ZrSe3 (P21/m): theory against experiment

Volume: calculated: revPBE 32.3 Å³/atom; PBE0 25.77 Å³/atom; HSE06+D3 22.43 Å³/atom; PBE 26.55 Å³/atom; vdW-DF-C09 23.44 Å³/atom; HSE06 25.38 Å³/atom; LDA 22.31 Å³/atom; r2SCAN 25.01 Å³/atom; PBEsol 23.42 Å³/atom; r2SCAN+D4 24.36 Å³/atom; vdW-DF2 27.1 Å³/atom; BEEF-vdW 26.07 Å³/atom; PBE+D3(BJ) 22.99 Å³/atom; optPBE-vdW 25.15 Å³/atom | measured: 23.89 Å³/atom (diffraction); 23.74 Å³/atom (diffraction)
Band gap: calculated: v2-sregTM 0.64 eV; r2SCANh 1.38 eV; G0W0@r2SCAN, plus r2SCAN's shift by spin-orbit coupling, on the r2SCAN+rVV10 structure 1.22 eV; PBEsol-1/2, on the r2SCAN+rVV10 structure 0.56 eV; rVV10 0.16 eV; PBE+D3(BJ) 0.00 eV; HISS 1.39 eV; vdW-DF3-opt2 0.00 eV; HSE06 1.04 eV; vdW-DF-cx 0.00 eV; G0W0@r2SCAN, by G0W0, as the ionisation rates use it 1.30 eV; r2SCAN 0.79 eV; r2SCAN0 2.20 eV; PBEsol 0.00 eV | measured: 1.25 eV (optical gap, ZrSe3 type); 1.2 eV (optical gap, ZrSe3 type, optical absorption); 1.1 eV (single crystal, 295 K, optical absorption)
Highest zone-center phonon (calculated without LO-TO splitting): calculated: rVV10 273.4 cm⁻¹; HSE06+D3(BJ) 311 cm⁻¹; r2SCAN+D3(BJ) 303.9 cm⁻¹; r2SCAN+rVV10 302 cm⁻¹; GFN1-xTB (tight binding) 246.2 cm⁻¹ | measured: 302 cm⁻¹ (298 K, Ag mode, Raman); 300 cm⁻¹ (monoclinic quasi-1D ZrSe3, Raman scattering)